DFT results

α-aluminium oxide (space group R3̄c, no. 167) was studied in DFT (LDA), where its V/N equals 8.4 Å^3/atom. Experimentally, it has a volume of 8.49 Å³/atom (298 K, diffraction).

Within DFT (r2SCAN), InB₅N₆ (space group Cm, no. 8) is found to have a V/N of 7.9 Å^3/atom.